Computed values

formula  symmetry  case  theory  remark  result  observed
LaRhS₃  Pnma, #62  (001) facet, S termination above La  r2SCAN  -  computed electronic band gap of the surface 0.86 eV  -
YScO₂Se  P2₁/m, #11  F_O defect, at (0.97, 0.25, 0.1) on a 2e lattice site  r²SCAN with HSE06 band edges  further charges may be stable  (+1/0) donor level above the valence band 2.88 eV; (+1/0) donor level below the conduction band 0.37 eV  -
Pd₅ZnP  P4/mmm, #123  (101) facet, Pd termination above Pd and ZnP and, on the other side, Pd termination above Pd and Pd  r2SCAN  -  mean E_surf 1.51 J/m²; directionally averaged mean tensile surface stress f 1.8 N/m  -
alpha-KMo₂O₂(PO₄)(P₂O₇)  -  (111̄) facet, half a layer of K termination above O, from the bulk band edges  HSE06  -  ionisation energy 5.91 eV  -
Hg₂CdS₃  Cc, #9  v_S defect, 4a position (0.37, 0.42, 0.12), optimal growth conditions for forming this defect  r²SCAN+rVV10 with HSE06 band edges  further charges may be stable  formation energy (EF = Eg/2) 0.64 eV  -
TaNbGaC  P63/mmc  random alloy  r2SCAN  -  average Ta–C nearest-neighbor distance 2.17 Å; average Nb–C nearest-neighbor distance 2.19 Å  -
C-type Y₂O₃  -  Ge_Y–Al_Y center  r2SCAN  the host may rearrange around Al_Y–Ge_Y(+3)  (+3/+2) triple donor level above the valence band -0.23 eV  -
Rb4P2S6·6H2O  P21/c  (100) surface, ending in half a plane of H over H, O, H, O, H, half a plane of H and Rb  r2SCAN  -  computed electronic band gap of the surface 3.83 eV  -
Ba₂Pd₃AuSb₄  P4̄m2, #115  (001) facet, Ba termination above Sb  r²SCAN+rVV10  -  electron work function 2.05 eV  -
Sr₃AlO₄F  I4/mcm, #140  (100) facet, Sr termination above 2 O, from the bulk band edges  HSE06  -  EA -0.99 eV  -
Ba₃Ir(CN)₃  P6₃/m, #176  (0001) facet, Ba3Ir(CN)3 termination above Ba3Ir(CN)3, from the bulk band edges  HSE06  -  ionisation energy 2.43 eV  -
Ag₃MgF₆  P2₁/c, #14  (001) facet, Ag termination above F  r2SCAN  -  E_surf 0.55 J/m²  -
Ba3HfF10  Cmcm  -  r²SCAN with HSE06 band edges  only lower bounds  p-type doping limit above the VBM 1.08 eV; n-type doping limit below the CBM 1.41 eV  -
Ti₂Co₂Ir₂GaAl  P4̄m2, #115  (101) facet, half a layer of Co termination above GaAl and, on the other side, half a layer of Co termination above 2 Ti  r2SCAN  -  mean E_surf 2.45 J/m²; directionally averaged mean tensile surface stress f 1.7 N/m  -
CaPtF₆  R3̄, #148  (011̄2) facet, F termination above 2 F  r2SCAN  -  computed electronic band gap of the surface 2.92 eV  -
β-Si₃N₄  -  Ge_Si–B_Si center  r2SCAN  -  binding energy ((B_Si-Ge_Si)× formed from B_Si× + Ge_Si×, isolated defects minus complex) 0.16 eV; binding energy ((B_Si-Ge_Si)′ formed from B_Si′ + Ge_Si×, isolated defects minus complex) 0.12 eV  -
CsOH·3H2O  P21/c  (100) surface, ending in 2 H over OH, from the bulk band edges  r²SCAN+rVV10  -  EA 0.49 eV  -
zircon-type YAsO4  I41/amd  interstitial As  HSE06  -  (+5/+3) transition level above the valence band 1.02 eV; (+5/+3) transition level below the conduction band 5.09 eV; (+2/+1) double donor level above the valence band 2.66 eV; (+2/+1) double donor level below the conduction band 3.45 eV; (+1/0) donor level above the valence band 3.93 eV; (+1/0) donor level below the conduction band 2.18 eV  -
Er₃CuSnS₇  P6₃, #173  vanadium on the tin site  r²SCAN with HSE06 band edges  -  ZPL energy for electron capture by the 0 charge state 1.26 eV; Franck–Condon shift for electron capture at charge 0 0.41 eV; average phonon energy ⟨ħω⟩ for electron trapping at a defect of charge 0 35 meV; lower limit on the Huang–Rhys factor for electron capture by a center of charge 0 11.6; classical activation energy for non-radiative electron capture by a centre of charge 0 0.44 eV; vertical emission energy for radiative electron capture by the 0 state 0.85 eV  -
half-Heusler TaCoSn  -  (100) facet, half a layer of Co termination above TaSn, from the bulk band edges  HSE06  -  ionisation energy 4.73 eV  -
Cr₆C₂N  P3̄1m, #162  (101̄0) facet, half a layer of Cr₂N termination above Cr₂C  r2SCAN  -  Cr magnetic moment (topmost sites, within atomic spheres) 2.25 μ_B  -
BiCuPtS₃  P2₁2₁2₁, #19  -  r2SCAN  -  atomic volume 20.2 Å³/atom  volume = 20.32 Å³/atom (diffraction)
KNa₂CuO₂  I4mm, #107  (100) facet, KNa₂CuO₂ termination above KNa₂CuO₂, from the bulk band edges  HSE06  -  ionisation energy 3.90 eV  -
Sr₆Te₃SeS₂  C2/m, #12  (131) facet, Sr₆Te₃SeS₂ termination above Sr₆Te₃SeS₂, from the bulk band edges  HSE06  -  EA 2.21 eV  -
Sr4Cu2Fe3O8Se2  I4/mmm  (001) surface, ending in half a plane of Cu over Se  r2SCAN  -  electron work function 5.25 eV  -
ZnBeTe2  Pmn21  Zn on Te's site, site 2a at 0 0.1 0.38  HSE06  -  (−1/−2) double acceptor level above the valence band 2.01 eV; (−1/−2) double acceptor level below the conduction band 0.56 eV  -
MgHg3Te4  Pmn21  (010) surface, ending in MgHgTe2 over Hg2Te2  r²SCAN+rVV10  -  E_surf 0.30 J/m²  -
cubic BAs  F-43m  Si on As's site next to a vacancy of B  HSE06  shallow levels aren't counted  most positive stable charge state 0 e; lowest stable net charge -2 e  -
ThRh₄B₄  P4₂/nmc, #137  (100) facet, B termination above 2 Rh and, on the other side, ThRh₂B₂ termination above B  r2SCAN  -  mean E_surf 2.24 J/m²; directionally averaged mean tensile surface stress f 1.5 N/m  -
eta-Mn3N2  I4/mmm  (001) surface, ending in MnN over Mn  r2SCAN  -  electron work function 3.42 eV  -
Ba₂SrTeO₆  R3̄, #148  N_O defect  r²SCAN with HSE06 band edges  -  emission bandwidth at room temperature for electron capture by a center of charge 0 0.66 eV  -
CoF₂  P4₂/mnm, #136  (110) facet, F termination above Co₂F₂  r²SCAN+U  -  computed electronic band gap of the surface 2.78 eV  -